Simulation summary

Formula & Symmetry & System & Theory & Volume [Å^3/atom] & experiment \\
\hline
RuCaBa2Se6 & I4/m, No. 87 & -2.4% (001) biaxial strain & DFT (r2SCAN) & 26.7 & - \\
Hf2ZrN & P4/nmm, No. 129 & - & PET-OMat-S (machine-learned potential) & 17.4 & - \\
chalcopyrite ZnGeP2 & - & -1.5% (110) biaxial strain & DFT (r2SCAN) & 19.4 & unstrained ZnGeP2 (I-42d): volume 20.05 Å³/atom (diffraction) \\
CuMnWReTa4 & Pmm2, No. 25 & - & PET-OMat-S (machine-learned potential) & 15.8 & - \\
Y4AuZn & P4/mmm & - & DFT (r2SCAN) & 26.9 & - \\
SnZrCa2S6 & P21/c, No. 14 & +1.6% (001) biaxial strain & DFT (r2SCAN) & 22.7 & - \\
Rb3CsP2Cl10 & Pmm2, No. 25 & - & hybrid DFT (HSE06) & 32.6 & - \\
Cu7CdO8 & P3m1, No. 156 & -1.5% (0001) biaxial strain & PET-OMat-S (machine-learned potential) & 12.0 & - \\
SiC & P3m1 & -2% biaxial strain in the (11-20) plane & GFN1-xTB (tight binding) & 11.0 & unstrained SiC (R3m): volume 10.36 Å³/atom (diffraction) \\
A15 IrCr3 & - & - & DFT (PBEsol) & 12.1 & volume 12.85 Å³/atom (diffraction) \\
Sc3FeN & Pm-3m & - & PET-OMat-S (machine-learned potential) & 16.8 & - \\
C3S2 & Cmce & - & r²SCAN+D3(BJ) & 20.7 & - \\
Ba2SrI6 & P-62m & - & vdW-DF-cx & 39.1 & - \\
CuCoNb2 & I4/mmm, No. 139 & uniaxially strained by -1.5% along [110] & MACE-MPA-0 (machine-learned potential) & 14.7 & - \\
Ru3Ni4Co & Cmm2, No. 35 & - & DFT (PBEsol) & 11.5 & - \\
AlIn3P3As & P3m1, No. 156 & - & DFT (r2SCAN) & 25.0 & - \\
PbSn5Se6 & C2/m & - & BEEF-vdW & 29.1 & - \\
Al4InAsSb4 & I-4, No. 82 & under 1 GPa pressure & PET-OMat-S (machine-learned potential) & 29.2 & - \\
Sn4Si9C & Cm, No. 8 & - & GFN1-xTB (tight binding) & 21.2 & - \\
BiInNa2I6 & R3, No. 146 & +1% (0001) biaxial strain & CHGNet 0.3.0 (machine-learned potential) & 43.9 & - \\
PS & C2/c & at 3 GPa & rev-vdW-DF2 & 19.7 & - \\
C12H16NiO2S8 & P-1, No. 2 & under 2 GPa pressure & HSE06+D3(BJ) & 10.6 & C12H16NiO2S8 (P-1) at ambient pressure: volume 12.35 Å³/atom (150 K, diffraction) \\
C2H2N2O & Pnma, No. 62 & - & r²SCAN+rVV10 & 10.7 & - \\
MoW4Nb5 & P4/mmm, No. 123 & - & hybrid DFT (HSE06) & 16.6 & - \\
Cu5Fe3 & P2/m, No. 10 & - & MACE-MPA-0 (machine-learned potential) & 12.1 & - \\
Au2CaSiS4 & I222, No. 23 & - & hybrid DFT (HSE06) & 24.6 & - \\
CrNb2ZrC4 & R3m, No. 160 & - & DFT (PBEsol) & 10.7 & - \\
BiSb3S3 & R-3m, No. 166 & - & r²SCAN+D3(BJ) & 27.0 & - \\
V2Zr2B3 & C2/m, No. 12 & +2% (010) biaxial strain & MACE-MPA-0 (machine-learned potential) & 14.2 & - \\
Mn4TaTi3 & Pmmm, No. 47 & - & DFT (PBEsol) & 13.0 & - \\
CuNaC2 & P4/mmm, No. 123 & - & hybrid DFT (HSE06) & 17.8 & - \\
Mg3Ag5 & C2/m, No. 12 & - & DFT (PBEsol) & 17.3 & - \\